Crystal; Symmetry; Case; observed; Method; Theoretical band gap Eg [eV]
trigonal gallium aluminum nitride GaAlN2; P3m1; -0.75% [0001] uniaxial strain; -; PBEsol; 2.78
orthorhombic perovskite NaZnF3; -; (001) biaxial strain, ε = +3%; -; HSE06@PBE; 6.25
wittichenite Cu3BiS3; -; (100) biaxial strain, ε = -1.2%; unstrained Cu3BiS3 (P212121): optical gap = 1.4 eV (direct forbidden Tauc fit, optical absorption); HSE06; 1.42
hexagonal ZnTe; P63mc; P = 2 GPa; ZnTe (P63mc): band gap = 2.3 eV (nanostructure, micro-photoluminescence of single nanowires at room temperature); WC; 1.70